{"compound": "double perovskite Ba2ScTaO6", "space_group": "Fm-3m, No. 225", "system": "P4/mmm atomic arrangement with 100% mixed pairs", "method": "MACE-MPA-0+D3(BJ) (machine-learned potential)", "relative energy vs. Pmm2 ordering [meV atom⁻¹]": -64.70}
{"compound": "α-Ta2C", "system": "-2.4% isotropic strain within the (0001) plane", "method": "DFT (PBEsol)", "electronic density of states at the Fermi level N(EF) [states/eV per atom]": 0.239, "strain-induced change in total energy [meV atom⁻¹]": 30.13, "mean biaxial stress (tension positive) [GPa]": -15.19}
{"compound": "hexagonal La2O3", "space_group": "P-3m1", "system": "+3% biaxial strain in the (0001) plane, other dimensions held", "experimental value": "La2O3 (C-form, Ia-3): optical gap 5.6 eV (film, onset of strong absorption, UV absorption edge)", "method": "HSE06@PBE", "computed direct band gap [eV]": 5.907}
{"compound": "TiSi", "space_group": "Cmmm, No. 65", "system": "under uniaxial strain of -1% in the [001] direction", "method": "PET-OMAD-S (machine-learned potential)", "remark": "without LO-TO splitting", "maximum zone-center phonon frequency (no LO-TO splitting) [cm^-1]": 376}
{"compound": "BaCu2S2", "space_group": "I4/mmm", "experimental value": "BaCu2S2 (Pnma): volume 19.67 Å³/atom (diffraction)", "method": "rSCAN", "mean atomic volume [Å³ per atom]": 19}
{"compound": "GeScGaS4", "space_group": "R3m", "method": "DFT-LDA", "formation enthalpy [eV/atom]": -1.1}
{"compound": "TiMoN2", "space_group": "P3m1, No. 156", "method": "DFT (PBEsol)", "average DOS within approximately ±0.2 eV of the Fermi level [states/eV per atom]": 0.420, "average Fermi velocity [10⁵ m/s]": 2.498}
{"compound": "O1-NiO2", "space_group": "P-3m1, No. 164", "system": "-1% isotropic strain within the (0001) plane", "method": "r2SCAN meta-GGA", "computed band-gap energy [eV]": 1.3}
{"compound": "Fe2B", "space_group": "I4/mcm, No. 140", "experimental value": "density 7.38 g/cm³ (tetragonal), a = 5.109, c = 4.248 Å (CuAl2 type)", "method": "DFT (PBEsol)", "ρ [g/cm3]": 7.865, "average nearest-neighbor distance [Å]": 2.115, "unit-cell parameter a [Å]": 4.988, "c lattice constant [Å]": 4.159, "average Fe-site bond length (15 nearest neighbors) [Å]": 2.454}
{"compound": "InGa3N2As2", "space_group": "Amm2", "method": "PET-OMat-S (machine-learned potential)", "Hill shear modulus [GPa]": 39.84, "Young's modulus (Voigt–Reuss–Hill average) [GPa]": 103.3}
{"compound": "Ba2InTaO6", "space_group": "P4/mmm", "method": "DFT (PBEsol)", "Hill shear modulus [GPa]": 86.13, "Young's modulus (Voigt–Reuss–Hill average) [GPa]": 217.2, "C11 [GPa]": 311.8, "C12 [GPa]": 93.46, "C13 [GPa]": 82.38}
{"compound": "MnZn3", "space_group": "P4/mmm, No. 123", "experimental value": "MnZn3 (Pm-3m): volume 14.38 Å³/atom (diffraction)", "method": "SevenNet-0 (machine-learned potential)", "remark": "doubtful", "mean atomic volume [Å³ per atom]": 14}
{"compound": "ZnSe", "space_group": "P6_3/mmc, No. 194", "method": "r²SCAN+rVV10", "E − EZB [meV atom⁻¹]": 303.9}
{"compound": "MoSe2", "system": "sheet, -0.5% biaxial strain in its plane", "method": "RPBE", "remark": "without LO-TO splitting", "maximum zone-center phonon frequency (no LO-TO splitting) [cm^-1]": 330}
{"compound": "hcp Ag", "system": "under uniaxial strain of -0.5% in the [0001] direction", "method": "DFT (PBE)", "mean transverse normal strain [%]": 0.152}
{"compound": "half-Heusler YPtSb", "experimental value": "a = 6.516 Å (diffraction)", "method": "r2SCAN meta-GGA", "ρ [g/cm3]": 9.438, "average nearest-neighbor distance [Å]": 2.851, "unit-cell parameter a [Å]": 6.585, "average Pt-site bond length (8 nearest neighbors) [Å]": 2.851}